Simulation summary

Crystal  Symmetry  System  Functional  Remark  Result  measured
rock-salt cesium fluoride  -  (001)-plane biaxial strain: +3%, cell clamped out of plane  MACE-MPA-0 (machine-learned potential)  without LO-TO splitting  highest zone-center phonon frequency 99 cm⁻¹  CsF (Fm-3m): highest zone-centre phonon = 127 cm⁻¹ (film, far-infrared transmission)
antimony pentafluoride  P63/mmc, hexagonal  -  rev-vdW-DF2  -  mean electron effective mass 0.79 electron masses  -
B2 CoAl  Pm-3m  +0.75% uniaxial strain along [001]  DFT-PBEsol  -  density of states within about 0.2 eV of the Fermi level 0.411 states/eV per atom; energy relative to the unstrained cell 0.483 meV/atom; uniaxial stress, positive in tension 1.728 GPa  -
zinc germanium nitride  P-6m2, hexagonal  in the unit cell of ZnSiN2  DFT-PBE  -  mean Fermi velocity 3.168 10⁵ m/s  -
TiMoSi4  Amm2, orthorhombic  (001)-plane biaxial strain: +3%, cell clamped out of plane  DFT-PBE  -  calculated band gap 0.00 eV  -
α-AuO2F6  -  -  rev-vdW-DF2  doubtful: the average over energy may be far from the value at the Fermi level itself, and can even change the other way  density of states within about 0.2 eV of the Fermi level 0.995 states/eV per atom  -
K2La2Si3O10  I4/mmm  -  MACE-MPA-0 (machine-learned potential)  -  volume 12.0 Å³ per atom  -
WZrSe4  P3m1, trigonal  in the unit cell of WPtSe4  hybrid DFT (HSE06)  -  calculated band gap 0.00 eV  -